Crystal & Symmetry & System & Theory & Remark & Result & expt. \\
\hline
MoS$_4$W & - & isolated sheet, under an in-plane biaxial strain of +4% & optB88-vdW & without LO-TO splitting & highest phonon wavenumber at q = 0 (without LO–TO splitting) 419 cm^-1 & - \\
Cd$_2$MgO$_4$Zn & Pm & under +1.8% shear between [100] and [010] & GGA-PBEsol & - & theoretical energy band gap 0.47 eV & - \\
CoRh & P$\bar{6}$m2 & (10$\bar{1}$0) biaxial strain, ε$_∥$ = +2.4%, ε$_⊥$ = 0 & GGA-PBEsol & - & N(E) within ~0.2 eV of E$_F$ 1.137 states/eV per atom; Fermi-surface average of v$_F$ 3.514 10⁵ m/s; spin polarization ratio near the Fermi energy -20.49 %; maximum site-projected spin moment 1.972 μ_B; energy difference ΔE with respect to the unstrained lattice 23.35 meV per atom; mean biaxial stress (tension positive) 12.18 GPa & - \\
F$_6$LiMg$_2$Na & Amm2 & 2.5 GPa & r²SCAN & - & atomic volume 9.9 Å³ per atom & - \\
Co$_6$Ge$_3$Si$_3$Zr & P$\bar{6}$m2 & uniaxial strain ∥ [1$\bar{1}$00]: -0.8% & GGA-PBEsol & - & atomic volume 12.2 Å³ per atom & - \\
Y2ScGaAlN5 & Cm & -1.5% uniaxial strain along [100] & GGA-PBEsol & - & longest Ga–neighbour distance in the first coordination sphere 2.199 angstrom; average transverse strain 0.387 % & - \\
cubic LiO$_3$W & Pm$\bar{3}$m & - & MACE-MPA-0 (machine-learned potential) & - & atomic volume 12.3 Å³ per atom & - \\
BiCs$_2$O$_4$P & C2 & - & GGA-PBE & - & formation energy from the elements -1.48 eV per atom & - \\
Cd$_3$S$_3$SeZn & P3m1 & - & r²SCAN & - & theoretical energy band gap 1.23 eV & - \\
BiCuO$_2$ & P4mm & 8 GPa & GGA-PBE & - & atomic volume 13.6 Å³ per atom & - \\
InGaO3 & R-3 & -1.6% uniaxial strain along [1-100] & GGA-PBEsol & - & atomic volume 11.3 Å³ per atom & unstrained InGaO3 (P63/mmc): volume = 11.42 Å³/atom (diffraction) \\
As$_3$B$_4$Bi$_5$In$_4$ & Pmm2 & - & PBE+D3(BJ) & - & theoretical energy band gap 0.00 eV & - \\
Si$_4$Ti$_3$Zr & Pm & -3% isotropic strain within the (001) plane & GGA-PBE & - & atomic volume 15.2 Å³ per atom & - \\
In3Na5O4 & I4/mmm & - & GGA-PBE & - & atomic volume 17.7 Å³ per atom & - \\
wurtzite BP & - & - & GFN1-xTB (tight binding) & - & electron effective mass 0.55 m_e & BP (zincblende, F-43m): electron mass = 0.67 m_e (300 K) \\
CSi$_9$ & Cm & uniaxial strain ∥ [001]: -1.2% & GGA-PBE & - & N(E) within ~0.2 eV of E$_F$ 0.039 states/eV per atom; energy difference ΔE with respect to the unstrained lattice 1.689 meV per atom; σ$_{uniaxial}$ (tensile > 0) -2.478 GPa & - \\
NbS$_4$W & Cm & - & RPBE & - & theoretical energy band gap 0.00 eV & - \\
Si2GeSn & P-4m2 & -1.6% uniaxial strain along [110] & GGA-PBE & - & atomic volume 24.7 Å³ per atom & - \\
In4GaAs2Sb3 & R3m & +2% biaxial strain in the (001) plane & GGA-PBE & - & strain along the (001) plane normal -1.154 % & - \\
AlO$_4$Ta & I4$_1$md & (001) biaxial strain, ε$_∥$ = +3%, ε$_⊥$ = 0 & GLLB-SC & - & theoretical energy band gap 5.21 eV & - \\
CuGaS$_2$ & R3m & - & DFT-LDA & - & N(E) within ~0.2 eV of E$_F$ 0.138 states/eV per atom & - \\
HfO$_4$Sn & P$\bar{4}$m2 & 3 GPa & GW (G0W0 from LDA) & - & theoretical energy band gap 3.24 eV & - \\
In$_3$O$_6$Sc & P$\bar{3}$m1 & - & DFT-LDA & - & theoretical smallest valence-to-conduction band gap at the same k-point 1.124 eV & - \\
Al$_3$O$_6$Sc & Cm & +1% isotropic strain within the (100) plane & GGA-PBE & - & theoretical energy band gap 4.39 eV & - \\